| Compound | Space group | Case | lab value | Method | Remark | Volume per atom [Å³ per atom] |
|---|---|---|---|---|---|---|
| CdHg4Te5 | I-4m2 | - | - | r2SCAN | - | 35 |
| ordered ZnS0.25Se0.5Te0.25 | R3m | - | - | r2SCAN | - | 19 |
| ordered Sn0.4Ge0.6S0.4Te0.6 | Cm | - | - | r2SCAN | - | 27 |
| ZnAgAu2 | C2/m | - | - | SevenNet-0 (machine-learned potential) | doubtful: it relaxed to a cell whose proportions differ from the given one's by over 8% | 17 |
| GaAl3P2As2 | Cmm2 | - | - | SCAN+rVV10 | - | 21 |
| Al2O3 (aluminum(III) oxide) | Pnma | - | Al2O3 (R-3c): volume 8.47 Å³/atom (300 K, diffraction) | r2SCAN | - | 11 |
| Mg3BN3 (magnesium boronitride) | P4/mmm | -1.6% (001) biaxial strain | unstrained Mg3BN3 (P63/mmc): volume 12.46 Å³/atom (diffraction) | PBEsol | - | 10 |
| chalcopyrite TlAgSe2 | - | - | TlAgSe2 (P-31m): volume 28.01 Å³/atom (diffraction) | WC | - | 29 |